DFT results

orthorhombic cesium tin telluride Cs$_{2}$SnTe$_{4}$ (011) surface in No. 62
functional: r2SCAN+rVV10
remark: perhaps lowered by a distortion
surface energy: 0.3 J m-2

tetragonal magnesium indium tin arsenide MgIn$_{2}$SnAs$_{4}$ in No. 121, pH: 7
functional: a Pourbaix diagram (r2SCAN, with tabulated energies of ions and oxides)
Gibbs free energy relative to the stable Pourbaix phases at 1.23 V and pH 7: 4.79 eV per atom
mole fraction of constituent elements other than O and H leached or evolved as gas at 1.23 V, pH 7: 38 %
V(O-containing solid products)/V(parent) at pH 7, E = 1.23 V: 1.3

orthorhombic SrAu$_{2}$GeSe$_{4}$ in No. 20
functional: hybrid DFT (HSE06)
calculated energy band gap: 1.1 eV

tetragonal zinc indium tin antimonide ZnIn$_{2}$SnSb$_{4}$ in No. 82
functional: r2SCAN+rVV10
shear elastic modulus: 25 GPa
tensile modulus: 63 GPa

Lu6Ge4O17 in P2/c
functional: r2SCAN+U ΔSCF, scaled to measurement
est. first 4f-to-5d transition energy of Ce(III) in absorption: 3.24 eV

tetragonal Ta-Fe-Pd compound TaFePd$_{6}$ (201) surface in No. 123
functional: RPBE
E$_{ad}$ of O using RPBE: -0.89 eV
DFT-RPBE CO adsorption energy: -1.03 eV
DFT-RPBE adsorption energy of atomic oxygen minus that of CO: 0.134 eV

monoclinic Hg$_{3}$SeS$_{2}$ in No. 5
functional: DFT (r2SCAN)
volumetric mass density: 7.85 g/cm³
energy above the lowest-energy combination of other phases: 3 meV/atom
energy of cohesion: 1.88 eV per atom

Hf2CS MAX phase in P63/mmc
functional: r2SCAN+rVV10
cell volume per atom: 15 Å³/atom

rhombohedral ordered Hg$_{0.2}$Cd$_{0.8}$Te in No. 160, Zn in an interstitial position
functional: r2SCAN+rVV10
total magnetic moment of the cell with one extra Zn atom relative to the pristine cell: 0.00 μB

rhombohedral Zn$_{2}$ScSbO$_{6}$ in No. 146
functional: hybrid DFT (HSE06)
calculated energy band gap: 4.5 eV

rhombohedral thallium bismuth sulfide TlBiS$_{2}$ in No. 166
functional: HSE06 with spin-orbit coupling
E$_{g}$,dir − E$_{g}$ (HSE06+SOC): 0.00 eV
E$_{g}$(HSE06) − E$_{g}$(HSE06+SOC): 0.56 eV

hexagonal Nd-Dy compound Nd$_{3}$Dy in No. 194
functional: r2SCAN+rVV10
volumetric mass density: 7.15 g/cm³
DOS at the Fermi level: 1.25 per eV per atom